Simulation summary

Within r2SCAN, cubic zirconium pyrovanadate (space group Pa3̄) is found to have a B_0 of 77 GPa. In the lab, it shows a bulk modulus of 17 GPa (high-pressure synchrotron X-ray powder diffraction).
Within r2SCAN, Al5 Ba2 Ge1 Sr3 (space group P6̄m2) is found to have a real part of the dielectric constant at a wavelength of 633 nm of 1.9 and an imaginary permittivity ε″ at 633 nm of 20.
Within r2SCAN, CDO-type zeolite silicon dioxide (space group Cmcm) is found to have a mean atomic volume of 18 Å³/atom. In the lab, SiO2 (P3221) shows a volume of 12.55 Å³/atom (diffraction).
I2 La1 O2 Y1 (space group P4mm) was studied in r²SCAN + SOC, where its valence-band spin splitting equals 0.00 meV and its conduction band spin-splitting energy equals 0.00 meV.
Fe1 Ge3 Pt4 Y2 (space group P4̄m2) was studied in r2SCAN, where its average QTAIM atomic volume of Y equals 15.4 Å³, its average QTAIM atomic volume of Fe equals 12.2 Å³, its average QTAIM atomic volume of Pt equals 23.1 Å³ and its average QTAIM atomic volume of Ge equals 15.3 Å³.
Within r2SCAN, Ba2PdPtIn4 (space group Amm2) is found to have a real part of the dielectric constant at a wavelength of 633 nm of -3.0 and an imaginary permittivity ε″ at 633 nm of 14.
Within r2SCAN, Ba1 Br2 C1 N2 Sr1 (space group Cm) is found to have an average QTAIM atomic volume of Ba of 26.6 Å³, an average QTAIM atomic volume of Sr of 19.4 Å³, an average QTAIM atomic volume of C of 7.1 Å³, an average QTAIM atomic volume of N of 19.5 Å³ and an average QTAIM atomic volume of Br of 39.8 Å³.
C₁₇H₂₀ClN (space group P2₁) was studied in r²SCAN+rVV10, where its energy above the convex hull equals 172 meV per atom, its cohesive energy E_c equals 4.78 eV atom⁻¹ and its density equals 1.24 g cm⁻³.
Cl3 Rh1 Te6 (space group R3̄c) was studied in r²SCAN+rVV10, where its ΔE(VB1–VB2) equals 0.00 eV.
La2 Mn2 O7 Sr1 (space group I4mm) was studied in r²SCAN+U, where its partial DOS of Sr 4d states at E_F per eV and Sr atom equals 0.003, its partial DOS of La 5d states at E_F per eV and La atom equals 0.003, its partial DOS of La 4f states at E_F per eV and La atom equals 0.003, its partial DOS of Mn 3d states at E_F per eV and Mn atom equals 0.20 and its partial DOS of O 2p states at E_F per eV and O atom equals 0.044.
Within r²SCAN+rVV10, C₁₅H₁₃NO₂ (space group P1̄) is found to have a N-site V_zz of -2.39 ×10²¹ V/m², an EFG asymmetry (N) of 0.20, a N NQCC (absolute value) of 1.18 MHz and a highest pure quadrupole resonance frequency of nitrogen of 0.944 MHz.
Within r²SCAN+rVV10, C8H12Li2N2O13 (space group P21/m) is found to have an average QTAIM atomic volume of Li of 3.1 Å³, an average QTAIM atomic volume of C of 6.1 Å³, an average QTAIM atomic volume of O of 16.2 Å³, an average QTAIM atomic volume of N of 13.8 Å³ and an average QTAIM atomic volume of H of 1.7 Å³.
Within r²SCAN+rVV10, Au1 Br6 Os1 (space group C2/m) is found to have a nearest-neighbour Os–Br distance of 2.43 Å and a nearest-neighbour Au–Br distance of 2.58 Å.
Within r2SCAN, Gd1 La2 O7 Sb1 (space group Imma) is found to have a 5d-projected electron count per La site in the occupied bands of 1.1, an occupied La 5d band center relative to the valence band maximum of -2.38 eV, a 4f-projected electron count per La site in the occupied bands of 0.2, an occupied La 4f band center relative to the valence band maximum of -1.42 eV, a 5d-projected electron count per Gd site in the occupied bands of 1.2 and an occupied Gd 5d band center relative to the valence band maximum of -2.36 eV.
Within r2SCAN, Ag1 Ge2 Si1 Sr2 (space group Fmmm) is found to have a Fermi-level density of states of 0.14 per eV per atom.
Ca1 Cu1 La2 (space group Cmcm) was studied in r2SCAN, where its partial DOS of Ca 3d states at E_F per eV and Ca atom equals 0.56, its partial DOS of La 5d states at E_F per eV and La atom equals 1.10, its partial DOS of La 4f states at E_F per eV and La atom equals 0.10 and its partial DOS of Cu 3d states at E_F per eV and Cu atom equals 0.090.